monoclinic CoNi3GeSi3 (space group Pm), -2.4% (001) biaxial strain; DFT-LDA; atomic volume: 12 A^3/atom
ZnCl2, isolated sheet; PET-MAD-S 1.6 (machine-learned potential); formation enthalpy: -1.3 eV per atom
Ba2FeVO6 (space group P4/mmm); r2SCAN meta-GGA (remark: doubtful: it includes the strain energy of another functional's geometry); formation enthalpy: -2.6 eV per atom
monoclinic ordered Hf1.5Zr0.5CN (space group C2/m), +2.4% (001) biaxial strain, out-of-plane dimension fixed; PET-OMat-S (machine-learned potential); ΔE vs. the undeformed cell: 24.24 meV atom⁻¹; mean in-plane stress σ∥ (positive = tensile): 12.53 GPa
wurtzite MgSe (space group P63mc); r2SCAN+D3(BJ); E − EZB: -5.10 meV atom⁻¹
cubic Cs2AgLaCl6 (space group Fm-3m); DFT (PBE); formation enthalpy: -1.9 eV per atom
orthorhombic CsPbBr3, +1% uniaxial strain parallel to [100]; DFT (PBEsol); reciprocal of the direction-averaged inverse hole effective mass: 1.448 m0; ΔE vs. the undeformed cell: 0.109 meV atom⁻¹; σ_uniaxial (tensile > 0): 0.119 GPa [measured: unstrained CsPbBr3 (Pnma): hole mass = 0.24 m_e (single crystal, angle-resolved photoelectron spectroscopy)]
trigonal In2GaP3 (space group P3m1), +1.5% uniaxial strain parallel to [0001]; GW (G₀W₀@PBE); computed VBM–CBM gap: 1.2 eV
cubic YScO3 (space group Pm-3m); r2SCAN meta-GGA; crystallographic density Dx: 4.738 g cm⁻³; mean NN distance: 2.163 angstrom; a: 3.995 angstrom; shortest Sc nearest-neighbor distance: 1.997 angstrom [measured: YScO3 (perovskite, Pnma): density = 4.931 g/cm³ (from unit-cell volume)]
orthorhombic YTaB4 (space group Pmmm); DFT (PBE) (remark: doubtful: it includes the strain energy of another functional's geometry); formation enthalpy: -0.7 eV per atom
ordered GeS0.5Se0.5, isolated sheet, uniaxial strain of +2% in the sheet plane, transverse to the shortest primitive vector; DFT-LDA; ΔE vs. the undeformed cell: 0.833 meV atom⁻¹; uniaxial stress as force per unit width (positive for tension): 0.397 N/m
Ba2AlTaO6 (space group P4/mmm); DFT (PBEsol) (remark: doubtful); total (electronic + ionic) dielectric constant: 38